DFT results

compound; symmetry; system; theory; remark; result; experiment
FeVO4; Pnc2; Ti substituting for Fe, 1 in 4; GGA-PBEsol; not the ground state; "density of states within about 0.4 eV of the Fermi energy 0.400 states/eV per atom; spin polarization around the Fermi energy -82.03 %; net μ_spin per cell 14 μ_B; max. atomic spin moment ms 3.605 μ_B"; -
BaSrSbI; No. 160; (11-20) facet, 4.9 Å thick; HSE; -; calculated minimum direct energy gap 1.857 eV; -
Mg2Zn3Al; No. 166; neutral aluminum-on-zinc antisite defect (AlZn), 24 atoms per supercell; r²SCAN; -; density of states within about 0.4 eV of the Fermi energy 0.316 states/eV per atom; -
Cu3AsS4; No. 215; -; vdW-DF-cx; -; density of states within about 0.4 eV of the Fermi energy 0.372 states/eV per atom; -
Pt6AuSn; No. 123; gallium at the gold position (GaAu), 1/4 substitution; MS1; doubtful: it includes the strain energy of another functional's geometry; substitution energy E_sub -2.3 eV; -
InAl3B4As8; No. 8; neutral aluminum-on-arsenic antisite defect (AlAs) (site 1 of 8), 48-atom simulation cell, with respect to the elemental phases; PET-OMat-S (machine-learned potential); -; ΔEf 2.3 eV; -
Pt5S8Se2; No. 164; arsenic at the selenium position (AsSe), 1/6 substitution; r²SCAN+D3(BJ); -; "lattice parameter along the a axis 3.590 angstrom; lattice parameter c 25.21 angstrom; average bond length at the dopant site (3 nearest neighbors) 2.443 angstrom; relative change in volume per atom -1.544 %"; -
Sc6As2Te3Se; No. 12; neutral selenium-on-arsenic antisite defect (SeAs), 36 atoms per supercell; DFT-LDA; -; density of states within about 0.4 eV of the Fermi energy 0.543 states/eV per atom; -
B1 thorium monocarbide; -; (001) facet, 5.3 Å thick; rMS-RPBEl; -; electron work function 2.4 eV; -
silicon phosphide (SiP); No. 58; -; GGA-PBEsol; -; "lowest photon energy hν with α ≥ 10 μm⁻¹ 1.575 eV; R(589 nm) 43.38 %; refractive index at 589 nm 4.445; extinction coefficient at 589 nm 1.324; refractive index at 193 nm 1.344; extinction coefficient at 193 nm 2.640"; -
YCuBC; No. 129; nickel at the copper position (NiCu), 1/8 substitution; GGA-PBEsol; -; substitution energy E_sub -0.6 eV; -
La5Ga2; C2/c; (001) surface, 13.0 Å film; r²SCAN; doubtful: it includes the strain energy of another functional's geometry; surface energy per unit area 1.0 J m-2; -
Zr6N5O; C2/m; -; HSE; -; E_f -2.0 eV per atom; -
Cd3Hg2ZnSe6; Pm; -; DFT-LDA; -; calculated occupied-unoccupied gap 0.021 eV; -
HfTa5C6; No. 12; neutral carbon self-interstitial (C_{i}), 36-atom simulation cell, with respect to the elemental phases; SG4; doubtful: it includes the strain energy of another functional's geometry; ΔEf 4.8 eV; -
Ti5Mo3Al4N4; No. 156; cadmium at the aluminum position (CdAl) (site 1 of 4), x_Cd = 25%; GGA-PBEsol; -; density of states within about 0.4 eV of the Fermi energy 0.586 states/eV per atom; -
In5Ga3Te8; I4/mmm; neutral In vacancy (site 1 of 2), 32-atom cell; MS-B86bl; -; density of states within about 0.4 eV of the Fermi energy 0.379 states/eV per atom; -
wurtz-stannite Ag2CdGeS4; -; gallium at the silver position (GaAg), 1/8 substitution; evGW0@r²SCAN; -; "calculated maximum bandgap in the neighbourhood of the Fermi energy 1.779 eV; calculated occupied-unoccupied gap 1.779 eV"; undoped Ag2CdGeS4 (Pna21): band gap = 2.32 eV (UV/vis/NIR diffuse reflectance)
CsRbLa2O4; P-6m2; (11-20) surface, 9.3 Å film; r²SCAN; -; calculated minimum direct energy gap 2.101 eV; -
Pb2CdSeTe2; No. 44; -; PET-OMat-S (machine-learned potential); -; E_f -0.4 eV per atom; -
VSn2TaTe2Se6; No. 6; -; rev-vdW-DF2; -; total magnetic moment per atom 0.0 μ_B/atom; -
Sr2AuCu; No. 11; sodium at the strontium position (NaSr) (next to 3 Au and 4 Cu), 1/16 substitution; BEEF-vdW; doubtful: it includes the strain energy of another functional's geometry; substitution energy E_sub 0.7 eV; -
La2Pt4AlGe3; No. 115; neutral vacant platinum site (VPt) (site 2 of 3), 30-atom simulation cell, with respect to the elemental phases; SevenNet-0 (machine-learned potential); -; ΔEf 1.1 eV; -
Rb3CrH6; No. 225; (110) facet, 9.3 Å thick; r²SCAN+rVV10; -; electron affinity χ 1.6 eV; -